Simulation summary

r²SCAN gives tetragonal U2Mn3Si5 (P4/mnc) a V/N of 15.4 Å3/atom.
r²SCAN gives orthorhombic FrGaO2 (Ima2) a V/N of 18.6 Å3/atom.
r²SCAN predicts that trigonal MgZnW2N4 (P-3m1) has a V/N of 9.8 Å3/atom.
r²SCAN predicts that tetragonal Cr4Fe5 (I4/mmm) has a V/N of 11.4 Å3/atom.
r²SCAN gives monoclinic Sr4RhAg2 (C2/m) a V/N of 33.7 Å3/atom.
r²SCAN+rVV10 predicts that monoclinic Tl2Pb3PaSe6 (C2/m) has a V/N of 29.9 Å3/atom.
r²SCAN gives rhombohedral V11W2 (R-3m) a V/N of 14.0 Å3/atom.
r²SCAN+rVV10 gives orthorhombic Bi2Sn6Se9 (Cmcm) a V/N of 27.6 Å3/atom.
r²SCAN gives monoclinic YAuSe2 (Pc) a V/N of 23.6 Å3/atom.
r²SCAN predicts that TiPdIn2 (Cmcm) has a V/N of 19.6 Å3/atom.
r²SCAN gives triclinic Ra2GaHP4O14 (P-1) a V/N of 13.2 Å3/atom.
r²SCAN+rVV10 gives triclinic C9H11ClFNPd (P-1) a V/N of 9.8 Å3/atom. In the lab, it shows a volume of 10.17 Å³/atom (110 K, diffraction).
r²SCAN+rVV10 predicts that monoclinic C5H3ClCuNS (P2_1/c) has a V/N of 11.8 Å3/atom. As measured, it has a volume of 12.50 Å³/atom (293 K, diffraction).
r²SCAN+rVV10 gives monoclinic C10H12BN3O2 (Pc) a V/N of 8.6 Å3/atom.
r²SCAN predicts that hexagonal La2Au3Zn6 (P-62m) has a V/N of 20.1 Å3/atom.
r²SCAN+rVV10 predicts that rhombohedral TlAgPb2Cl6 (R3) has a V/N of 30.0 Å3/atom.
r²SCAN+rVV10 predicts that tetragonal Sr10As4O3 (I4/mmm) has a V/N of 25.7 Å3/atom.
r²SCAN predicts that Sc2CoAgSn2 (P3m1) has a V/N of 20.1 Å3/atom.
r²SCAN+rVV10 predicts that Ag5Cl7 (P-1) has a V/N of 21.6 Å3/atom.
r²SCAN+U+rVV10 predicts that monoclinic LiFe2Cl6 (C2) has a V/N of 23.6 Å3/atom.
r²SCAN+U+rVV10 gives Cs2NiAuBr6 (I4/mmm) a V/N of 30.6 Å3/atom.
r²SCAN gives Rb2NaGaO3 (C2/m) a V/N of 17.4 Å3/atom.
r²SCAN predicts that hexagonal AmCu2 (P6/mmm) has a V/N of 19.3 Å3/atom.
r²SCAN predicts that Fe2IrSi (P4mm) has a V/N of 12.1 Å3/atom.
r²SCAN gives Cs2W2O7 (P21/c) a V/N of 17.0 Å3/atom.
r²SCAN+rVV10 gives orthorhombic C5H9DyN2O8 (C222_1) a V/N of 10.2 Å3/atom. Experimentally, it has a volume of 10.46 Å³/atom (296 K, diffraction).
r²SCAN+U gives monoclinic CaCo4O8 (C2/m) a V/N of 9.2 Å3/atom.
r²SCAN+rVV10 gives tetragonal CsRbEu2Bi2 (P4mm) a V/N of 46.0 Å3/atom.
r²SCAN predicts that KPt(PO4)2 (P-3) has a V/N of 13.7 Å3/atom.
r²SCAN+rVV10 predicts that C9H13N3OSSn (P21) has a V/N of 11.0 Å3/atom.
r²SCAN+rVV10 gives rhombohedral AgSb6Te10 (R-3m) a V/N of 31.6 Å3/atom.
r²SCAN predicts that Zr3IrGa3Ge2 (P-62m) has a V/N of 17.3 Å3/atom.